r²SCAN with HSE06 band edges run on antiperovskite BiMg3N, thulium on the magnesium site, under the most favorable growth conditions for the defect finished: formation energy with Fermi level at valence band top (charge +1) = -0.26 eV, formation energy with Fermi level at valence band top (charge 0) = 1.00 eV
r²SCAN with HSE06 band edges run on Ba3(VO)2(PO4)4 (P-1), Si on V's site finished: unpaired electrons (charge +1) = 0.00, unpaired electrons (charge 0) = 1, unpaired electrons (charge -1) = 0.00
HSE06 hybrid DFT run on Bi2Mg2Sr (P-3m1, trigonal), tellurium on the bismuth site finished: transition level above valence band (+1/0) = 1.13 eV, transition level below conduction band (+1/0) = 0.00 eV
r²SCAN with HSE06 band edges run on Ca2MgO3 (P-3m1), Mg vacancy finished: zero phonon line (electron capture at charge -1) = 4.09 eV, relaxation energy (electron capture at charge -1) = 1.06 eV, mean phonon energy (electron capture at charge -1) = 55 meV, lower bound on the Huang Rhys factor (electron capture at charge -1) = 19.3, classical barrier to nonradiative capture (electron capture at charge -1) = 2.17 eV, emission peak if radiative (electron capture at charge -1) = 3.03 eV
r2SCAN meta-GGA run on TiHfO4 (P2/c, monoclinic) finished: energy above hull = 17 meV/atom, cohesive energy = 7.28 eV/atom, density = 7.67 g/cm³, formation energy with spin-orbit coupling = -3.544 eV/atom; vs measured: TiHfO4 (Pbcn): density 7.21 g/cm³; TiHfO4 (orthorhombic alpha-PbO2 type, disordered, Pbcn): formation enthalpy -2034 kJ/mol (powder, 298 K, oxide-melt solution calorimetry with tabulated oxide enthalpies)
DD-RSH-CAM run on Bi2O3 (P-421c, tetragonal), fluorine on the oxygen site, 8e site (0.18, 0.21, 0.55) finished: transition level above valence band (+1/0) = 3.27 eV, transition level below conduction band (+1/0) = 0.00 eV
HSE06 hybrid DFT run on ZnO, defect pair of silver on the zinc site and aluminum on the zinc site finished: transition level above valence band (+1/0) = 0.72 eV, transition level below conduction band (+1/0) = 1.81 eV
r2SCAN meta-GGA run on orthorhombic Cu2GeSe3 (Imm2), dilute B solute on Se's site (remark: with a chemical potential of -0.48 eV for the replaced atom) finished: heat of solution from its element = 1.90 eV
HSE06 hybrid DFT run on diamond (C), defect pair of magnesium at a substitutional site and the hydrogen interstitial (remark: at or just beyond a band edge in HSE06) finished: transition level above valence band (+2/+1) = -0.09 eV, transition level below conduction band (+2/+1) = 5.39 eV
r2SCAN meta-GGA run on Zn2Na2O3 (P21/c, monoclinic), (10-2) surface plane, Na-terminated, with Zn beneath finished: outer atoms move out from slab middle (Na) = -0.03 Å
r2SCAN meta-GGA run on Y2Rh3Ge5 (Ibam), (010) surface, ending in Ge over Rh finished: work function = 4.1 eV
r²SCAN with HSE06 band edges run on ZnMg3O4 (Pm-3m, cubic), magnesium-site vacancy (remark: further charges may be stable) finished: transition level above valence band (-1/-2) = 0.58 eV, transition level below conduction band (-1/-2) = 3.62 eV
r²SCAN+rVV10 with HSE06 band edges run on AlICl6 (P21, monoclinic), chlorine-site vacancy, position 2a, x/a = 0.2, y/b = 0.04, z/c = 0.32 finished: zero phonon line (electron capture at charge 0) = 2.17 eV, relaxation energy (electron capture at charge 0) = 1.44 eV, emission peak if radiative (electron capture at charge 0) = 0.73 eV, emission width at 300 K (electron capture at charge 0) = 0.65 eV
r²SCAN+U run on VInO3 (C2/c, monoclinic), random solid solution finished: mixing energy = 51.1 meV/atom, interaction parameter = 0.511 eV per shared site, density = 6.19 g/cm³, volume above Vegard's law = 0.6 %
CCSD(T) embedded in RPA+ run on AlAs, diffusion of interstitial nitrogen, charge state -1 finished: migration barrier (in all three dimensions) = 1.63 eV
r2SCAN meta-GGA run on ErPdP (Pnma), (210) surface, ending in P over Er finished: surface energy = 1.1 J/m2
r²SCAN+rVV10 run on ZnBa2As2 (Ibam, orthorhombic), (011) surface plane, As-terminated, with Ba beneath, from the bulk band edges finished: electron affinity = 2.8 eV
r2SCAN meta-GGA run on AgPSe (Pnma), (100) surface, ending in Se over Ag finished: tensile surface stress averaged over directions = 0.3 N/m
r²SCAN with HSE06 band edges run on CaZrV2O8 (I-4m2), Zr vacancy, in the growth that favours it most (remark: further charges may be stable) finished: formation energy with Fermi level in mid gap = 6.88 eV
r2SCAN meta-GGA run on rock-salt CaO (Fm-3m), neutral O vacancy, O-rich finished: formation energy = 7.3 eV
r²SCAN with HSE06 band edges run on Ba3BO3P (P63/mmc, hexagonal), phosphorus-site vacancy, under the most favorable growth conditions for the defect (remark: further charges may be stable) finished: formation energy with Fermi level at valence band top (charge +2) = -1.60 eV, formation energy with Fermi level at valence band top (charge +1) = -0.71 eV
r2SCAN meta-GGA run on BiGd3O7 (P-1, triclinic), neutral bismuth-site vacancy, Bi-rich growth, Wyckoff site 1b at x = 0, y = 0, z = 0.5 finished: formation energy = 8.2 eV
HSE06 hybrid DFT run on OsSr2H6 (Fm-3m, cubic), (331) surface plane, terminated by 2 H, with SrH beneath, from the bulk band edges finished: ionization energy = 4.7 eV
HSE06 hybrid DFT run on cubic ZnS, defect pair of aluminum on the zinc site and the hydrogen interstitial finished: binding energy (positive if they attract) (Fermi level at the valence band's top) = -0.55 eV, binding energy (positive if they attract) (Fermi level at mid-gap) = 0.09 eV, binding energy (positive if they attract) (Fermi level at the conduction band's bottom) = 1.12 eV, binding energy (positive if they attract) (between neutral defects) = 2.81 eV